First-principles data

Calculations on Li2MgPb3 (P-3m1, No. 164) with isotropic Eliashberg theory in r2SCAN yield a superconducting transition temperature from isotropic Eliashberg theory of 3.1 K.

Calculations on ScPd5Al2 (I4/mmm, No. 139) with isotropic Eliashberg theory in PBEsol yield a superconducting transition temperature from isotropic Eliashberg theory of 0.0 K.

Calculations on Ti3ON2 (Immm, No. 71) with isotropic Eliashberg theory in r2SCAN yield a superconducting transition temperature from isotropic Eliashberg theory of 18.7 K.

With isotropic Eliashberg theory in r2SCAN, we obtain for Li3Al2 (R-3m, No. 166) a superconducting transition temperature from isotropic Eliashberg theory of 0.0 K.

Calculations on WMoB2 (Amm2, No. 38) with isotropic Eliashberg theory in PBEsol yield a superconducting transition temperature from isotropic Eliashberg theory of 4.6 K.

With isotropic Eliashberg theory in PBEsol, we obtain for ZrAu2Zn (P4/mmm, No. 123) a superconducting transition temperature from isotropic Eliashberg theory of 0.8 K.

With isotropic Eliashberg theory in PBEsol, we obtain for Th2C2N (C2/m, No. 12) a superconducting transition temperature from isotropic Eliashberg theory of 0.7 K.

With isotropic Eliashberg theory in PBEsol, we obtain for BaPd2As4 (I4/mmm, No. 139) a superconducting transition temperature from isotropic Eliashberg theory of 1.5 K.

With isotropic Eliashberg theory in PBEsol, we obtain for Li2Cu3Al (R-3m, No. 166) a superconducting transition temperature from isotropic Eliashberg theory of 0.0 K.

With isotropic Eliashberg theory in PBEsol, we obtain for Ba2AgGa (Amm2, No. 38) a superconducting transition temperature from isotropic Eliashberg theory of 1.8 K.

With isotropic Eliashberg theory in PBEsol, we obtain for Y3CdO (Pm-3m) a superconducting transition temperature from isotropic Eliashberg theory of 0.0 K.

Calculations on TiTcSb (I4/mmm, No. 139) with isotropic Eliashberg theory in r2SCAN yield a superconducting transition temperature from isotropic Eliashberg theory of 2.6 K.

With isotropic Eliashberg theory in PBEsol, we obtain for YGe (Pnma, No. 62) a superconducting transition temperature from isotropic Eliashberg theory of 0.0 K.

Calculations on Ir2BeSi (Fm-3m) with isotropic Eliashberg theory in PBEsol yield a superconducting transition temperature from isotropic Eliashberg theory of 0.0 K.

With isotropic Eliashberg theory in PBEsol, we obtain for C14 Laves phase ScTc2 (P63/mmc, No. 194) a superconducting transition temperature from isotropic Eliashberg theory of 18.9 K. When it is measured, the superconducting temperature is 10.9 K.

Calculations on germanium triphosphide (R-3m, No. 166) with isotropic Eliashberg theory in PBEsol yield a superconducting transition temperature from isotropic Eliashberg theory of 0.3 K.

With isotropic Eliashberg theory in r2SCAN, we obtain for YB2C2 (P4/mbm, No. 127) a superconducting transition temperature from isotropic Eliashberg theory of 2.7 K. Experiment gives it a superconducting temperature of 1 K (by heat capacity, on a textured polycrystal).

With isotropic Eliashberg theory in PBEsol, we obtain for BaAl5 (P6/mmm) a superconducting transition temperature from isotropic Eliashberg theory of 0.9 K.

Calculations on Sc2Ti2NbC2N3 (R-3m) with isotropic Eliashberg theory in PBEsol yield a superconducting transition temperature from isotropic Eliashberg theory of 2.1 K.

With isotropic Eliashberg theory in r2SCAN, we obtain for LiSn2Se3 (Immm, No. 71) a superconducting transition temperature from isotropic Eliashberg theory of 10.5 K.

Calculations on CaTi4CN4 (R-3m, No. 166) with isotropic Eliashberg theory in PBEsol yield a superconducting transition temperature from isotropic Eliashberg theory of 3.1 K.

Calculations on MoAlSi (Fdd2, No. 43) with isotropic Eliashberg theory in PBEsol yield a superconducting transition temperature from isotropic Eliashberg theory of 0.0 K.

With isotropic Eliashberg theory in PBEsol, we obtain for Zr2NbCN2 (I4/mmm, No. 139) a superconducting transition temperature from isotropic Eliashberg theory of 5.3 K.

With isotropic Eliashberg theory in PBEsol, we obtain for La2Au (Cmc21, No. 36) a superconducting transition temperature from isotropic Eliashberg theory of 1.5 K.